DFT results

formula  space group  case  functional  remark  result  experiment
C14 Be2V  P63/mmc  (10-10)-oriented surface, 11.3 Å film  GGA-PBEsol  -  workfunction 4.1 eV  -
MgZn4O5  R3m  Ga substituting for Zn (site 4 of 4), 1 in 12  GGA-PBE  -  cell length a 3.282 angstrom; unit-cell edge length c 40.00 angstrom; mean dopant–neighbour distance over the 4 closest atoms 1.919 angstrom; lattice volume change on a per-atom basis 0.707 %  -
CdZnGe2O6  R3  -  LDA  -  computed largest Eg near the Fermi energy 1.643 eV; computed highest occupied to lowest unoccupied eigenvalue gap 1.643 eV  -
Sr2CrHfO6  Fm-3m  -  GGA-PBEsol  -  near-Fermi-level density of states (DOS, window half-width ≈ 0.4 eV) 0.303 states/eV per atom; spin polarization near EF 99.96 %; highest spin moment of any atom 1.869 μ_B  -
Ga2Al2SiO8  C2/m  (001)-oriented surface, 14.9 Å film  PBE0  -  ionization potential 8.1 eV  -
AgGaBr4  C2/m  2D slab, 2 layers  PBE+D3(BJ)  -  ⟨dNN⟩ 2.589 angstrom; vertical distance between the top and bottom atoms 9.132 angstrom; average spacing between neighboring layers 6.099 angstrom  -
PdPtSbBi  P3m1  -  r²SCAN  -  near-Fermi-level density of states (DOS, window half-width ≈ 0.4 eV) 0.523 states/eV per atom  -
A15 Ti3Ir  Pm-3n  neutral Ir vacancy, 32-atom cell, Ir-rich  SevenNet-l3i5 (machine-learned potential)  -  formation energy E_f 3.6 eV  -
ScInN2  Pmn21  neutral vacancy on the scandium sublattice, 32-atom cell  r²SCAN  -  net spin magnetic moment per cell 3 μ_B; highest spin moment of any atom 0.689 μ_B  -
HgCdSTe  P-4m2  chlorine-on-sulfur substitution, 1 in 8  r²SCAN  -  substitutional energy -0.3 eV  -
MoGeSi  I4mm  -  PET-MAD-S 1.6 (machine-learned potential)  -  average volume per atom 14 Å3/atom  -
TiNbRu2  Fm-3m  -  GGA-PBE  -  cell length a 6.255 angstrom; D_calc 9.306 g/cm³; ⟨dNN⟩ 2.709 angstrom; minimum distance between any two atoms 2.709 angstrom  -
tausonite (SrTiO3)  -  -  GGA-PBE  -  average volume per atom 12 Å3/atom  volume 11.85 Å³/atom (diffraction)
reidite (ZrSiO4)  I41/a  -  GGA-PBE  -  computed largest Eg near the Fermi energy 4.179 eV; computed highest occupied to lowest unoccupied eigenvalue gap 4.179 eV  ZrSiO4 (phase not stated): band gap 6.5 eV (approximate)
LiCuS  P42/mmc  -  r²SCAN  -  formation energy from the elements -0.8 eV/atom  -
Cd3STe2  I-4m2  (100)-oriented surface, 4.5 Å film  HSE06@PBE  -  computed band gap 2.3 eV  -
GeSi2  Imma  (010)-oriented surface, 5.8 Å film, hydrogen-capped  HSE06@PBE  -  computed minimum direct energy gap 2.012 eV  -
FeCo2  -  (0001) film, about 12 Å thick ({111} on the underlying cubic axes), with Pd for the outermost Co  GGA-PBE  doubtful  workfunction 4.8 eV  -
monoclinic ZrO2  P21/c  neutral vacancy on the oxygen sublattice (3-fold site), 24-atom cell, O-rich  GGA-PBE  doubtful: it includes the strain energy of another functional's geometry  formation energy E_f 6.1 eV  -
Sr2GaTaO6  I4/m  (100)-oriented surface, 11.1 Å film  GGA-PBEsol  -  γ_surf 1.3 J m-2  -
Cd2HfZrO6  R3  -  r²SCAN  doubtful: it includes the strain energy of another functional's geometry  formation energy from the elements -2.8 eV/atom  -
WO3  P-421m  -  HSE06@PBE  -  computed largest Eg near the Fermi energy 2.703 eV; computed highest occupied to lowest unoccupied eigenvalue gap 2.703 eV  WO3 (P21/c): band gap 2.6 eV
HfTiO4  P21212  neutral vacancy on the oxygen sublattice (next to 1 Hf and 2 Ti), 24-atom cell, from the pure elements  GGA-PBEsol  -  formation energy E_f 6.1 eV  -
YAlO3  R32  -  MACE-MPA-0+D3(BJ) (machine-learned potential)  -  single-crystal elastic constant C44 73.99 GPa; maximum zone-centre phonon frequency ω_max of the modelled cell 691.7 cm⁻¹; Poisson's ratio (Voigt–Reuss–Hill average) 0.310; longitudinal sound speed in the polycrystalline material 7.773 km s⁻¹; shear sound speed (polycrystalline) 4.075 km s⁻¹; elastic Debye temperature θD 601.0 K  YAlO3 (Pnma): longitudinal speed of sound 8.13 km/s (at room temperature, from the elastic moduli and density); YAlO3 (perovskite structure, Pnma): transverse speed of sound 4.57 km/s (polycrystal)
rutile-type IrO2  -  indium-on-iridium substitution, 1 in 8  PET-OMAD-S (machine-learned potential)  -  substitutional energy -1.0 eV  -
CaC2-I  -  (110)-oriented surface, 13.5 Å film  HSE06@PBE  -  EA 3.1 eV  -
MgCdZn6O8  Cm  -  r²SCAN  -  harmonic average of the effective mass of holes over crystal directions 0.760 mₑ; energy relative to the composition-weighted average of CdZn3O4 and MgZn3O4 in their Pm forms 3.587 meV/atom  -
VSi2  P3112  -  r²SCAN  -  cell length a 4.532 angstrom; unit-cell edge length c 6.321 angstrom  -
WSSe  P-3m1  N substituting for S, under +1.5% of biaxial strain in the (0001) plane (on the ordered crystal's own axes), 1 in 8  rev-vdW-DF2  -  substitutional energy 1.5 eV  -
W4Mo  Fmmm  (010)-oriented surface, 8.9 Å film  GGA-PBEsol  -  γ_surf 3.5 J m-2  -
β-Li3PO4  Pmn21  neutral Li vacancy (site 1 of 2), 32-atom cell  GGA-PBE  -  net spin magnetic moment per cell 1 μ_B; highest spin moment of any atom 0.119 μ_B  -
Bi3Se4  R-3m  -  rVV10  -  computed band gap 0.0 eV  -